Ti4C2PS [P-6m2] | DFT (r2SCAN) | electrical resistivity at 300 K 25.8 μΩ cm
monoclinic nickel diphosphide, under biaxial strain of +1.5% in the (010) plane | revTPSS | computed VBM–CBM gap 0.33 eV; vs expt.: unstrained NiP2 (C2/c): optical gap = 0.73 eV (300 K, direct)
beta-silicon nitride [#176] | GFN1-xTB (tight binding) | atomic volume 11.3 Å³ per atom; vs expt.: volume = 10.39 Å³/atom (150 K, diffraction)
orthorhombic CaAuSb (calcium gold antimonide) [#38] | DFT (r2SCAN) | unit-cell edge length a 4.303 angstrom | lattice parameter b 4.598 angstrom | c-axis lattice parameter 7.956 angstrom | mass density 7.570 g/cm³ | mean nearest-neighbour distance 2.906 angstrom | mean Ca–neighbor distance (12 nearest neighbors) 3.416 angstrom
Mg2Cd3S3Se2 [R3m], +3% biaxial strain in the (0001) plane, other dimensions held | HSE03 | computed VBM–CBM gap 1.70 eV
cubic barium zirconate, shear strain of +4.5% between the [110] and [001] directions | r2SCAN+D3(BJ)-ATM | computed VBM–CBM gap 3.53 eV; vs expt.: unstrained BaZrO3 (perovskite, Pm-3m): band gap = 5.0 eV (powder, optical spectroscopy)
rhombohedral Be4HgS5 (beryllium mercury sulfide) [#160] | DFT (r2SCAN) | lowest optical phonon frequency at Γ (imaginary shown as negative) 33.42 cm^-1
ZrNi3B [Pm-3m] | rSCAN | DOS within ~0.2 eV of E_F 0.877 states/eV per atom
orthorhombic GaBNP [#26], uniaxial [100] strain of -3.6%, laterally clamped | hybrid DFT (HSE06) | computed lowest direct bandgap 1.478 eV
rhombohedral CoPtF6 (cobalt platinum fluoride) [#148], under biaxial strain of +1.6% in the (10-10) plane | hybrid DFT (HSE06) (remark: without LO-TO splitting) | highest optical phonon frequency at Γ 626 cm^-1
Co5Al4Ge [P4/mmm] | DFT (r2SCAN) (remark: without LO-TO splitting) | highest optical phonon frequency at Γ 383 cm^-1
tetragonal Hf-Zn-Ni-Al compound Hf2ZnNi3Al2 [#115] | DFT (r2SCAN) | electrical resistivity at 300 K 45.9 μΩ cm